hexagonal zirconium zinc telluride Zr6ZnTe2 (No. 189) by r2SCAN -> magnetization M 0.00 μB/atom
tetragonal neodymium indium telluride Nd4InTe3 (No. 139) by r2SCAN, from the optical spectrum -> intraband plasma frequency 2.97 eV
hexagonal gallium titanium nitride GaTi3N2 (No. 194) by phonons alone in r2SCAN, at 300 K -> electron λ_mfp (300 K, r2SCAN, any SOC correction applied) 2.8 nm, ρ_ph(300 K) 76.57 μΩ·cm
double perovskite Sr2CaMoO6 by evGW0 -> calculated E_gap 4.60 eV; vs experiment: optical gap 2.7 eV (at room temperature, from the onset of optical absorption)
monoclinic yttrium carbide Y3C (No. 12) by rev-vdW-DF2 -> magnetization M 0.00 μB/atom
tetragonal Ti2TcIn intermetallic (No. 123) by r2SCAN -> mean atomic volume 16.8 Å³ per atom
hexagonal scandium gallium oxide ScGaO3 (No. 185) by r2SCAN -> hydrostatic piezoelectric strain constant 0.81 pC/N, lowest principal piezoelectric d coefficient (E ∥ polar axis) -0.8 pC/N, largest shear piezoelectric strain constant 2.7 pC/N, max. thickness-shear k² 0.5 %
tetragonal CaZr2Ir2 intermetallic (No. 139), spin-orbit: if heavy by the Boltzmann equation for a metal (r2SCAN, scaled by Ziman's formula, with PBEsol's spin-orbit correction) -> r2SCAN Ziman electron-phonon resistivity at 77 K, SOC-corrected where applicable 7.22 μΩ·cm